Calculated properties

Task: estimate the rev-vdW-DF2 result for vanadium tungsten molybdenum selenide (V₂WMoSe₈) [P6̄m2, no. 187].
Answer: net magnetic moment 0.14 μB/atom

As measured, unstrained VPt3 (Pm-3m) has a saturation moment per atom of 0.025 μB (4.2 K, high-field magnetization to 150 kOe).
Task: estimate the DFT (LDA) result for Cu3Au-type VPt₃ (in the FePt₃ lattice).
Answer: net magnetic moment 0.32 μB/atom

Q: What does rSCAN give for antiperovskite Cr₃PtN?
A: The net magnetic moment is 1.48 μB/atom.

Q: What does DFT (PBEsol) give for the Ti-V-Pt-Al compound Ti₂VPtAl₄ [Pmmm, no. 47] (at 4 gigapascals)?
A: The net magnetic moment is 0.24 μB/atom.

Q: What does hybrid DFT (HSE06) give for Br5 Cd2 Cl1 Fe1 [P3m1, no. 156] ((0001) in-plane biaxial strain of -2.25%)?
A: The net magnetic moment is 0.44 μB/atom.

Task: estimate the DFT (r2SCAN) result for LiCr4Ni3O12 [Im-3].
Answer: net magnetic moment 0.65 μB/atom

Task: estimate the DFT (LDA) result for Ge3 Mn1 S2 Se2 [Imm2, no. 44] ((001) in-plane biaxial strain of +3%).
Answer: net magnetic moment 0.62 μB/atom

Task: estimate the PBE+U result for CsFeZrF7 [Cmcm].
Answer: net magnetic moment 0.40 μB/atom

Task: estimate the PBE+U result for strontium iron oxide (Sr₂Fe₃O₅) [P2/m, no. 10].
Answer: net magnetic moment 0.00 μB/atom

Task: estimate the HSEsol result for chromium aluminum tantalum selenide (Cr₂AlTaSe₆) [R3, no. 146].
Answer: net magnetic moment 0.40 μB/atom

Task: estimate the SCAN result for lithium vanadium oxide (Li₈VO₆) [R3̄, no. 148] ((0001) in-plane biaxial strain of -1%).
Answer: net magnetic moment 0.07 μB/atom

Task: estimate the LAK result for the Ni-Ag compound NiAg [P6₃/mmc, no. 194] (remark: doubtful).
Answer: net magnetic moment 0.29 μB/atom

Task: estimate the DFT (LDA) result for Ni3Au3InSn [Pmm2].
Answer: net magnetic moment 0.06 μB/atom

Q: What does PBE+U give for K2NiC2O6 [Fdd2]?
A: The net magnetic moment is 0.18 μB/atom.

Experiment gives Co2MnGa (Fm-3m) a saturation moment per atom of 1.01 μB (L21, spontaneous magnetisation at 4.2 or 5 K).
Q: What does DFT (PBE) give for full-Heusler Co₂MnGa?
A: The net magnetic moment is 1.03 μB/atom.

Q: What does DFT (PBEsol) give for Gd2 Mo1 O8 Si1 [I4̄, no. 82] ((001) in-plane biaxial strain of +1.5%, no out-of-plane cell relaxation)?
A: The net magnetic moment is 1.17 μB/atom.

Task: estimate the DFT (PBE) result for MnCdTe2 [R3m] (spins alternating (10-10) planes).
Answer: net magnetic moment 0.00 μB/atom

Experimentally, unstrained Fe3RhN (Pm-3m) has a net moment of 1.66 μB/atom (from the saturation magnetisation).
Q: What does DFT (r2SCAN) give for iron rhodium nitride (Fe₃RhN) [Pm3̄m, no. 221] ((111) in-plane biaxial strain of +1.6%)?
A: The net magnetic moment is 1.94 μB/atom.

Task: estimate the DFT (PBEsol) result for praseodymium gold oxide (Pr₂AuO₄) [I4/mmm, no. 139].
Answer: net magnetic moment 0.54 μB/atom

Task: estimate the HSE03 result for a sheet of MnTe (remark: not the ground state).
Answer: net magnetic moment 2.11 μB/atom

Q: What does DFT (PBE) give for tantalum vanadium oxide (TaV₃O₈) [Cmmm, no. 65] ((100) in-plane biaxial strain of -1.6%)?
A: The net magnetic moment is 0.33 μB/atom.

Q: What does DFT (LDA) give for the Ti-Zn compound TiZn₂ [Fd3̄m, no. 227]?
A: The net magnetic moment is 0.26 μB/atom.

Task: estimate the r2SCAN+rVV10 result for V3ReS4Se4 [P3m1] (at 4 GPa).
Answer: net magnetic moment 0.24 μB/atom

Q: What does DFT (r2SCAN) give for the Ni-W compound NiW₂ [Fm3̄m, no. 225] (in the NiCu₂ lattice)?
A: The net magnetic moment is 0.00 μB/atom.